At the HISS level, EuCdGeSe4 (space group Ama2) (on the r2SCAN+rVV10 structure) shows a calculated E_g^dir of 2.13 eV. When it is measured, the band gap is 2.25 eV. At the HSE06 level, H4B2O4 (space group No. 14) shows a calculated E_g^dir of 6.40 eV. At the PBE0 level, CdDyCsSe3 (space group No. 63) (remark: 4f levels left out) shows a calculated E_g^dir of 3.73 eV. Experiment gives CdDyCsSe3 (Cmcm) a band gap of 2.57 eV (single crystal, (010) face). At the B3LYP level, karelianite (V2O3) shows a calculated E_g^dir of 2.37 eV. When V2O3 (monoclinic, antiferromagnetic insulator, C2/c) is measured, the band gap is 0.75 eV (single crystal, optical conductivity). According to HSE06, δ-Er2S3 (remark: 4f levels left out) has a calculated E_g^dir of 2.31 eV. In the lab, it shows a band gap of 2.58 eV (monoclinic, single crystal). According to PBE0, BaGa4Se7 (space group Pc) (on the r2SCAN+rVV10 structure) has a calculated E_g^dir of 3.25 eV. Experiment gives it a band gap of 2.64 eV. According to an optimally tuned hybrid with spin-orbit coupling, NaScSe2O6 (space group No. 62) (on the r2SCAN structure) has a calculated E_g^dir of 6.57 eV. When it is measured, the optical gap is 5.5 eV (298 K, UV-vis diffuse reflectance). At the G₀W₀@r2SCAN level, Na2In2GeS6 (space group Cc) (on the r2SCAN+rVV10 structure) shows a calculated E_g^dir of 4.09 eV. As measured, it has a band gap of 3.17 eV (powder, 298 K, UV-vis diffuse reflectance). According to HSE06 with spin-orbit coupling, cubic Zr3N4 (on the r2SCAN structure) has a calculated E_g^dir of 1.53 eV. In experiments on it, the band gap is 1.6 eV (cubic Th3P4 type, direct; spectroscopy combined with theory, soft X-ray spectroscopy). At the LC-ωPBE level, KH3Se2O6 (space group No. 60) (on the r2SCAN+rVV10 structure) shows a calculated E_g^dir of 11.68 eV. Experimentally, it has an optical gap of 4.9 eV (single crystal, 298 K, approximate value, optical absorption edge). According to rVV10, cubic spinel In2CdO4 has a calculated E_g^dir of 0.79 eV. At the LAK level, Pb2VO2(SeO3)2Cl (space group P21) shows a calculated E_g^dir of 1.75 eV. According to DD-r2SCANH with spin-orbit coupling, NbBr5 (space group No. 2) (on the r2SCAN+rVV10 structure) has a calculated E_g^dir of 2.97 eV. At the HSEsol level, CuFeS2 (space group I-42d) shows a calculated E_g^dir of 1.66 eV. In experiments on CuFeS2 (I-42d), the smallest direct gap is 0.76 eV (film, spectroscopic ellipsometry). According to HISS, Bi6Cu3S10I (space group Pnma) (on the r2SCAN structure) has a calculated E_g^dir of 1.68 eV. At the HISS level, alpha-CuN3 (on the r2SCAN structure) shows a calculated E_g^dir of 2.80 eV. In the lab, CuN3 (I41/a) shows a band gap of 4.17 eV. At the HSE06 level, Nb3Se5Cl7 (space group No. 11) (on the r2SCAN+rVV10 structure) (remark: it relaxed far from the starting structure) shows a calculated E_g^dir of 2.04 eV. When it is measured, the band gap is 1.49 eV (monoclinic, 300 K). At the PBE0 level, PbVO2(SeO3)F (space group Pbca) (on the r2SCAN structure) shows a calculated E_g^dir of 4.80 eV. According to CAM-B3LYP, Ga5Gd3O12 garnet (on the r2SCAN structure) has a calculated E_g^dir of 8.34 eV. Experimentally, it has a band gap of 5.7 eV (garnet, 298 K). At the LC-ωPBE level, sulvanite NbCu3Se4 (space group No. 215) (on the r2SCAN structure) shows a calculated E_g^dir of 7.28 eV. When it is measured, the smallest direct gap is 2.45 eV (powder, optical absorption). According to r2SCAN0, α-Bi2O3 (on the r2SCAN structure) has a calculated E_g^dir of 4.57 eV. Experimentally, Bi2O3 (β, tetragonal, P-421c) has a band gap of 2.58 eV. At the B3LYP level, antigorite (Mg48Si34O147H62) shows a calculated E_g^dir of 6.56 eV. According to r2SCANh, ordered chalcopyrite SnZnP2 has a calculated E_g^dir of 1.80 eV. When it is measured, the band gap is 1.66 eV (298 K, direct). At the LC-ωPBE level, LiGaS2 (space group Pna21) (on the r2SCAN structure) shows a calculated E_g^dir of 9.28 eV. As measured, it has a band gap of 4.15 eV.